Calculated properties

Q: What does DFT (PBEsol) give for Ge3Si7 (space group Imm2) (+1% uniaxial strain along [010]) (remark: without LO-TO splitting)?
A: The highest-frequency Γ mode without LO–TO splitting is 492 1/cm.
When Ge3Si7 (alloy, Fd-3m) is measured, the highest zone-centre phonon is 499 cm⁻¹ (film, Raman).

Task: estimate the DFT (PBEsol) result for Rb$_{2}$AuBr (space group Fm$\bar{3}$m) (remark: without LO-TO splitting).
Answer: highest-frequency Γ mode without LO–TO splitting 75 1/cm

Q: What does PET-OMAD-S (machine-learned potential) give for RbBe$_{3}$ZnPAs$_{2}$ (space group Pmm2) (remark: without LO-TO splitting)?
A: The highest-frequency Γ mode without LO–TO splitting is 508 1/cm.

Q: What does r2SCAN meta-GGA give for In$_{2}$AlP$_{2}$As (space group Cm) (external pressure of 2 GPa) (remark: without LO-TO splitting)?
A: The highest-frequency Γ mode without LO–TO splitting is 420 1/cm.

Task: estimate the DFT-LDA result for 1T-HfS$_{2}$ (space group P$\bar{3}$m1) (remark: without LO-TO splitting).
Answer: highest-frequency Γ mode without LO–TO splitting 336 1/cm
When it is measured, the highest zone-centre phonon is 337.4 cm⁻¹ (1T, single crystal, 300 K, Raman scattering).

Task: estimate the DFT (PBEsol) result for KYO2 (space group P63/mmc) (remark: without LO-TO splitting).
Answer: highest-frequency Γ mode without LO–TO splitting 507 1/cm

Q: What does HSE06 hybrid DFT give for AlInGa2S4Se2 (space group P1, triclinic) (remark: without LO-TO splitting)?
A: The highest-frequency Γ mode without LO–TO splitting is 433 1/cm.

Task: estimate the EAM (force field) result for CuAl2-type Ta$_{2}$Ni (-1% equibiaxial strain in (100)) (remark: without LO-TO splitting).
Answer: highest-frequency Γ mode without LO–TO splitting 310 1/cm

Task: estimate the r²SCAN+D3(BJ) result for GeSiC$_{2}$ (space group P$\bar{6}$m2) (external pressure of 4.5 GPa) (remark: without LO-TO splitting).
Answer: highest-frequency Γ mode without LO–TO splitting 969 1/cm

Q: What does DFT (PBEsol) give for CsLiSO$_{4}$ (space group F$\bar{4}$3m) (remark: without LO-TO splitting)?
A: The highest-frequency Γ mode without LO–TO splitting is 1104 1/cm.

Q: What does r2SCAN meta-GGA give for CaMo$_{2}$O$_{4}$ (space group I4$_{1}$/amd) (+3.6% strain along the [100] axis, no transverse cell relaxation) (remark: without LO-TO splitting)?
A: The highest-frequency Γ mode without LO–TO splitting is 569 1/cm.

Q: What does r2SCAN meta-GGA give for Ta7Pt (space group I4/mmm) (-1% uniaxial strain along [100]) (remark: without LO-TO splitting)?
A: The highest-frequency Γ mode without LO–TO splitting is 192 1/cm.